{"compound": "Ca2SnGe3Te6", "space_group": "Pm", "method": "rev-vdW-DF2", "energy gain from the polar distortion [meV/atom]": 19.4, "energy barrier for polarization reversal [meV/atom]": 19.4}
{"compound": "Ca2Zn2I", "space_group": "P63/mmc", "method": "r²SCAN+rVV10", "E_f [eV atom⁻¹]": -0.8}
{"compound": "LiSr3TaO6", "space_group": "R-3c", "method": "r2SCAN", "magnetization M [μB per atom]": 0.0}
{"compound": "CdReCO6", "space_group": "P-1", "method": "r²SCAN, of the electrons alone, at long wavelengths", "refractive index (RI)": 1.659, "refractive index anisotropy (Δn)": 0.122}
{"compound": "CaTaN2", "space_group": "R-3m", "method": "a learned potential, at 300 K with vibrations, on a structure that the potential relaxed and DFT didn't", "volume at 300 K from a machine-learned potential including vibrational effects [Å3/atom]": 12.07}
{"compound": "titanium oxyfluoride (TiOF2)", "space_group": "Cc", "method": "r²SCAN+rVV10", "frequency of the lowest-lying optical mode [cm-1]": 98, "maximum zone-center phonon frequency with LO-TO splitting [cm-1]": 1019, "total hyperbolic bandwidth [cm-1]": 686}
{"compound": "IrSi3P3", "space_group": "P1", "method": "r²SCAN+rVV10", "E_f [eV atom⁻¹]": -0.4}
{"compound": "scandium oxybromide (ScOBr)", "space_group": "Pmmn", "measured": "volume 20.36 Å³/atom (293 K, diffraction)", "method": "r²SCAN+rVV10", "cell volume per atom [Å3/atom]": 20}
{"compound": "NdRe6Si2", "space_group": "I4/mmm", "method": "PBEsol, fully quasi-harmonic", "PBEsol orientation-averaged coefficient of linear thermal expansion α at 300 K in the full quasiharmonic approximation [ppm/K]": 5.2}
{"compound": "La2H5", "space_group": "P4/mmm", "method": "r²SCAN+rVV10", "charge-current spin polarization Pj (majority spin positive) [%]": 0.0, "√⟨v_F²⟩ [10⁵ m/s]": 4.06, "min. plasma freq. over all directions [eV]": 1.54, "ρλ product [10⁻¹⁶ Ω m²]": 33.0, "best-axis resistivity scaling figure of merit ρ0 × λ [10⁻¹⁶ Ω m²]": 25.6, "(ρλ)_max (worst axis) [10⁻¹⁶ Ω m²]": 79.9}
{"compound": "Cs2SCl5", "space_group": "P4/mmm", "method": "r²SCAN+rVV10", "density [g/cc]": 3.02, "decomposition energy (negative if stable) [meV/atom]": 61, "cohesive energy [eV atom⁻¹]": 2.74}
{"compound": "Na3LuSb2F12", "space_group": "Pc", "method": "r2SCAN", "E_f [eV atom⁻¹]": -3.1}
{"compound": "RbLuO2", "space_group": "I-42d", "method": "HSE06", "calculated direct band gap [eV]": 4.39}
{"compound": "Zn4TeO7", "space_group": "F-43m", "method": "HSE06", "cell volume per atom [Å3/atom]": 13}
{"compound": "CaPtSn", "space_group": "Pnma", "method": "r²SCAN+rVV10", "cell volume per atom [Å3/atom]": 22}
{"compound": "Ca2BeI4Br2", "space_group": "Cm", "method": "r²SCAN+rVV10", "cell volume per atom [Å3/atom]": 35}
{"compound": "Li2Mg2In", "space_group": "R-3m", "system": "wavelength: 300, thickness: 10", "method": "r²SCAN, for the best-conducting or the mean polarisation", "lowest plasmon excitation energy (polarization-averaged or polarized along the best-conducting direction) [eV]": 11.15}
{"compound": "KMg4As3", "space_group": "R-3m", "method": "r²SCAN+rVV10 with independent particles and r²SCAN+rVV10's gap", "ion-clamped dielectric constant within the independent-particle approximation (IPA)": 7.36, "polarization-dependent absorption edge shift [eV]": 0.21}
{"compound": "delafossite YCuO2", "space_group": "R-3m", "system": "temperature: 300, grain: 20", "method": "Boltzmann equation in r²SCAN", "lattice thermal conductivity (κxx + κyy + κzz)/3 at 300 K (r2SCAN, BTE) [W/mK]": 19.80, "300 K lattice thermal conductivity (LTC) in the lowest-κ direction from r2SCAN Boltzmann transport calculations [W/mK]": 18.09, "κL,max/κL,min at 300 K (r2SCAN, BTE)": 1.28, "average relative linewidth ⟨Γ/ω⟩ at 300 K from the r2SCAN phonon Boltzmann equation [%]": 1.8, "coherence fraction κC/(κP + κC) at 300 K from r2SCAN BTE calculations [%]": 1, "r2SCAN κph at 300 K for a crystallite size of 20 nm [W/mK]": 5.1}
{"compound": "CsBS2", "space_group": "I4/mcm", "method": "r2SCAN", "magnetization M [μB per atom]": 0.0}
{"compound": "Rb2LiFeF6", "space_group": "Fm-3m", "method": "r²SCAN+U", "magnetization M [μB per atom]": 0.0}
{"compound": "GeIBr", "space_group": "Pmmn", "method": "HSE06", "calculated direct band gap [eV]": 2.34}
{"compound": "Hg2PdF4", "space_group": "Immm", "method": "rev-vdW-DF2", "magnetization M [μB per atom]": 0.0}
{"compound": "YCoB2", "space_group": "Pnma", "method": "r2SCAN", "density [g/cc]": 6.18, "decomposition energy (negative if stable) [meV/atom]": 79, "cohesive energy [eV atom⁻¹]": 5.79, "DOS(EF) [per eV per atom]": 0.22}